Formula	Symmetry	System	Method	Remark	Result	measured
Mo3ReV4	Fmmm, #69	-	HISS	-	softest optical mode frequency at q = 0 (negative if unstable) 165.5 1/cm	-
Bi2In2O3S3	P1, #1	-	PBEsol	-	direction-averaged optical dielectric constant 8.592; orientationally averaged refractive index in the long-wavelength limit 2.931	-
ordered Ga0.8Al0.2As0.6Sb0.4	R3m, #160	-1.2% biaxial strain in the (10-10) plane	HSE06	-	volume per atom 24.8 Å^3/atom	-
RbICl2	R-3m	-	HSE03	-	calculated minimum vertical band gap 3.494 eV; harmonic average of the effective mass of holes over crystal directions 1.455 m_e	-
TiCrSn2O8	Immm	-	r2SCAN	-	softest optical mode frequency at q = 0 (negative if unstable) 69.38 1/cm	-
zinc-blende mercury(II) selenide	F-43m, #216	-2% biaxial strain in the (111) plane	WC	-	calculated energy gap 0.00 eV	unstrained HgSe (F-43m): band gap = 0.0 eV (zero-gap material)
ordered In0.75Al0.25P0.25As0.75	R3m, #160	-	PET-OMAD-S (machine-learned potential)	-	softest optical mode frequency at q = 0 (negative if unstable) 35.97 1/cm	-
CrRbS2	R3m, #160	-	LDA	-	conduction-band effective mass 0.78 m_e	-
ordered In0.25Ga0.5Al0.25Sb	Pmm2, #25	-	PBEsol	-	softest optical mode frequency at q = 0 (negative if unstable) 37.68 1/cm; lattice thermal conductivity at 300 K, averaged over x, y and z 12.46 W/mK; directionally averaged lattice thermal conductivity at 300 K without isotope scattering 12.59 W/mK	-
AlCOSc	R-3m, #166	-	r2SCAN	-	cell length a 3.274 Å; cell parameter along the c axis 30.12 Å; density ρ 3.562 g/cm³; mean NN distance 1.990 Å	a = 3.26, c = 30.116 Å (293 K, X-ray diffraction)
CuPd2Sn4	R-3m, #166	+3.6% shear strain between [0001] and [1-100]	r²SCAN+SOC	-	calculated energy gap 0.00 eV	-
gallium monophosphide (GaP)	P4_2/mnm, #136	-	r2SCAN	-	direction-averaged optical dielectric constant 8.872; orientationally averaged refractive index in the long-wavelength limit 2.979	GaP (F-43m): electronic permittivity = 9.075 (single crystal), refractive index = 2.964 (at 10000 nm)
Br2Rb	I4/mmm, #139	-	r2SCAN	-	volume per atom 40.6 Å^3/atom	-
Fe5Ir	C2/m, #12	-	r2SCAN	-	volume per atom 12.3 Å^3/atom	-
BiS2Sb3Te4	R3m, #160	-	r²SCAN+D3(BJ)-ATM	-	conduction-band effective mass 0.16 m_e	-
AgAuBr2Cl2	P-1, #2	-	r²SCAN+D3(BJ)-ATM+SOC	-	ΔE_mix vs. C2/c AgAuCl4 and C2/c AgAuBr4 2.465 meV per atom	-
ordered Cd0.75Hg0.25Se	I-42m, #121	-	LDA	-	formation energy from the elements -0.45 eV per atom	-
Sr2RuGa	R3m	+1.5% biaxial strain in the (0001) plane	r2SCAN	without LO-TO splitting	top zone-centre optical mode 226 1/cm	-
BeCd2Te5Zn2	R3m, #160	on the lattice of BeHg2Zn2Te5	PBEsol	-	calculated minimum vertical band gap 0.898 eV	-
CsYS2	R-3m	-	r2SCAN	-	softest optical mode frequency at q = 0 (negative if unstable) 62.30 1/cm; direction-averaged optical dielectric constant 4.565; orientationally averaged refractive index in the long-wavelength limit 2.137; birefringence (n_e − n_o) -0.130	-
CdMgO3Zn	P-3m1, #164	-3% uniaxial strain along [0001]	r²SCAN+D4	-	volume per atom 10.4 Å^3/atom	-
ordered In0.75Ga0.25P0.75As0.25	Cm, #8	-	PBEsol	-	formation energy from the elements -0.23 eV per atom	-
AsCsZn	P-6m2, #187	on the lattice of CsZnP	PBEsol	-	calculated minimum vertical band gap 0.608 eV	-
AgCuSb	F-43m, #216	-	HISS	-	D(E) averaged from about 0.4 eV below to about 0.4 eV above E_F 0.319 states/eV per atom	-